formula  space group  case  theory  remark  E_f [eV per atom]  expt.
tetragonal tin antimonide  P4/mmm  -  PBE  -  0.02  -
cubic Br3 Li6 N1  Fm-3m  -  PET-OMat-S (machine-learned potential)  -  -1.14  -
Ag3Hg3Sn2  Pmm2  -  PBEsol  -  0.04  -
orthorhombic intermetallic Pt3Cd3Pb2  Pmm2  -  PBEsol  -  -0.05  -
tetragonal BaSr2Ru3O9 (barium strontium ruthenium oxide)  P4/mmm  -  SCAN  doubtful: it includes the strain energy of another functional's geometry  -2.06  -
orthorhombic HfTiSi2 (hafnium titanium silicide)  Pmc21  -  PBE  doubtful: it includes the strain energy of another functional's geometry  -0.80  -
manganese thiophosphate  -  sheet  SevenNet-0 (machine-learned potential)  -  -0.41  -
rhombohedral Mg2TiSnO6 (magnesium titanium tin oxide)  R3  -  SevenNet-0 (machine-learned potential)  -  -2.54  -
6H-SiC  P63mc  -  rVV10  -  -0.26  formation enthalpy -65.2 kJ/mol (6H, 298 K)
monoclinic Nb4 S1 Se7  Pm  -  PBE+D3(BJ)  -  -0.89  -
SOD-magnesium monoxide  -  -  PBEsol  -  -2.57  MgO (periclase): formation enthalpy -143.81 kcal/mol (single crystal, 298.15 K, macrocrystal)
trigonal As1 In3 P2  P3m1  P3m1 ordered phase, 17% dissimilar pairs  r2SCAN+rVV10  doubtful: it includes the strain energy of another functional's geometry  -0.34  -
orthorhombic CaLaCrO4 (calcium lanthanum chromium oxide)  Cmcm  -  PBE+U  -  -3.18  -
orthorhombic lead(II) metasilicate  Cmcm  -  rev-vdW-DF2  doubtful: it includes the strain energy of another functional's geometry  -2.02  PbSiO3 (phase not stated): formation enthalpy -1145.7 kJ/mol (298 K)
cubic LiAlCo4Se8 (lithium aluminum cobalt selenide)  F-43m  -  LDA  -  -0.42  -
CsAg4Se3  P4/mmm  -  r2SCAN  doubtful: it includes the strain energy of another functional's geometry  -0.38  -
rhombohedral Li2Cl3 (lithium chloride)  R-3c  -  PBEsol  -  -1.30  -
Ni3Fe  R-3m  -  vdW-DF  doubtful: it includes the strain energy of another functional's geometry  0.04  -
monoclinic hafnium titanate  C2/m  C2/m ordered phase, 25% dissimilar pairs  MACE-MPA-0 (machine-learned potential)  -  -3.45  HfTiO4 (orthorhombic alpha-PbO2 type, disordered, Pbcn): formation enthalpy -2034 kJ/mol, or -3.513 eV/atom (powder, 298 K, oxide-melt solution calorimetry with tabulated oxide enthalpies)
tetragonal intermetallic LiIn3Ga3Bi  P4mm  -  PBEsol  -  -0.04  -
monoclinic C1 N1 Ta1 V1  Cm  -  PBE  -  -0.67  -
trigonal Mg6 S5 Se1  P3m1  -  PBE+rVV10L  doubtful: it includes the strain energy of another functional's geometry  -1.42  -
TaNb2ReS8  P2/m  -  optB88-vdW  -  -1.06  -
orthorhombic In1 P1 S3  Immm  -  PET-OMat-S (machine-learned potential)  -  -0.27  -
monoclinic Cd4 Pb4 S7 Se1  Cm  -  PBEsol  -  -0.46  -
monoclinic intermetallic TaNbMo3  Cm  -  PBEsol  -  -0.13  -
MoSeTe  P63mc  -  r2SCAN+rVV10  -  -0.50  -
monoclinic Cu1 H4 Na3 O4  Cm  -  PBEsol  -  -1.11  -
hexagonal Cr1 I1 P1  P-6m2  -  MACE-MPA-0 (machine-learned potential)  doubtful: it includes the strain energy of another functional's geometry  -0.06  -
rhombohedral Cu1 Ge1 O4 Zn2  R3m  -  SevenNet-0 (machine-learned potential)  -  -1.10  -
MnFeC2O6  R-3  -  PBEsol  -  -1.33  -
Dy3V2B2C3  I4/mmm  -  PBE  -  -0.25  -